First-principles data

[DFT-PBE] AuPt (P4/mmm, no. 123), (110) slab, 11.9 Å slab: electron work function = 5.58 eV
[DFT-PBEsol] Al6P2AsSb3 (Pmm2, no. 25), neutral vacant phosphorus site (Va_P) (site 2 of 2), periodic cell with 48 atoms: avg. 1NN radial relaxation around the defect (+ outward, − inward) = -0.225 Å, displacement d_max of the most displaced host atom = 0.382 Å
[DFT-PBEsol] CoNi2Al3 (P-3m1): DOS within ~0.4 eV of E_F = 0.593 states/eV per atom
[DFT-HSE06] InGaSTe, sheet: calculated energy gap = 2.45 eV
[DFT-PBEsol] 6H-ZnS (P63mc, no. 186), zinc-site gallium (Ga_Zn) (site 1 of 3), dopant: Ga, 16.7%: calculated max. energy gap near E_F = 1.036 eV, calculated energy separation between the highest filled and lowest empty states = 0.000 eV; vs measured: undoped ZnS (6H, P63mc): band gap = 3.84 eV
[DFT-r2SCAN] InGa6As2Sb5 (R3m, no. 160): DOS within ~0.4 eV of E_F = 0.037 states/eV per atom
[DFT-PBE] MnCl3 (P3212), sheet, 2 layers (remark: not the ground state): net magnetic moment μ = 1.00 μ_B/atom
[PW91] cubic SrF2, (111) slab, 10.1 Å slab (remark: doubtful: it includes the strain energy of another functional's geometry): surface energy = 0.35 J/m2; vs measured: surface energy = 0.356 J/m² (single crystal, (111) face, cleavage)
[DFT-PBEsol] Ba5SrO6 (C2/m, no. 12): lattice parameter a = 20.08 Å, b lattice parameter = 3.865 Å, unit-cell parameter c = 6.706 Å
[DFT-PBE] FeB-type YNi: atomic volume = 20.3 Å^3/atom; vs measured: volume = 20.34 Å³/atom (diffraction)
[DFT-r2SCAN] SnGeSi (Cm, no. 8): atomic volume = 25.5 Å^3/atom
[DFT-PBEsol] PtSTe (Cm, no. 8), tellurium-site arsenic (As_Te) (site 2 of 3), 1 of 12 replaced: lattice parameter a = 10.29 Å, b lattice parameter = 7.576 Å, unit-cell parameter c = 8.275 Å, mean distance between the dopant and its 3 nearest neighbours = 2.501 Å, volume change per atom = -1.330 %
[PET-OMAD-S (machine-learned potential)] Be3Cu (C2/m), (001) surface, 12.8 Å film: surface energy = 2.17 J/m2
[DFT-PBE] CuGaSSe (P3m1, no. 156), (11-20) slab, 3.9 Å slab: average distance from each atom to its closest neighbor = 2.301 Å, film thickness t from the outermost nuclear positions = 2.802 Å, separation of the closest pair of atoms = 2.284 Å
[HSE06@PBE] K4NaAgCl6 (Cmmm): calculated energy gap = 4.28 eV
[DFT-PBEsol] GaSb (I-4m2, no. 119), (100) slab, 10.9 Å slab (remark: doubtful): DOS within ~0.2 eV of E_F = 0.370 states/eV per atom
[DFT-PBE] NbTa2O6 (P-3m1, no. 164), (10-10) slab, 6.3 Å slab: DOS within ~0.2 eV of E_F = 0.417 states/eV per atom
[PBE+D3] Cd3HgS2Se2 (Cm), (010) surface, 10.8 Å film: E_vac − E_CBM = 4.52 eV
[AM05] In5N4As (Imm2, no. 44), (100) slab, 7.3 Å slab: E_vac − E_VBM = 4.83 eV
[PET-OMat-S (machine-learned potential)] Ti2MoSi6 (C222, no. 21), molybdenum-site iron (Fe_Mo), 1 of 4 replaced: substitution energy = 1.43 eV
[DFT-r2SCAN] NbCrGe (P-62m, no. 189), (10-10) slab, 5.8 Å slab (remark: doubtful): electron work function = 4.32 eV
[DFT-PBE] CoNiSi2 (Pmc21): lattice parameter a = 3.135 Å, b lattice parameter = 5.821 Å, unit-cell parameter c = 5.239 Å, density = 6.038 g/cm3, average distance from each atom to its closest neighbor = 2.277 Å, separation of the closest pair of atoms = 2.262 Å
[DFT-r2SCAN] GaAl2PAs2 (P3m1, no. 156), neutral vacant arsenic site (Va_As) (next to 4 Al), (0001) biaxial strain ε = +1.5% (indexed on the ordered crystal's axes), 24 atoms per cell, elemental reference states (remark: doubtful: it includes the strain energy of another functional's geometry): defect formation enthalpy ΔH_f = 4.58 eV
[DFT (LDA)] SiGe5 (I-4m2, no. 119), (100) slab, 6.0 Å layer with hydrogen surface passivation: surface formation energy with respect to the bulk and H2 molecules = 0.136 J/m2